According to HSE06@PBE, trigonal GaAl2N3 (space group P3m1, #156) (+0.75% biaxial strain parallel to (10-10)) has a calculated band gap of 4.19 eV. In experiments on GaAl2N3 (alloy, P63mc), the band gap is 4.87 eV (film, optical transmittance and reflectance).
At the DFT-LDA level, trigonal TaVSn2S6TeSe (space group P3m1, #156) (+2.4% biaxial strain parallel to (0001)) shows a magnetization M of 0.09 μB/atom.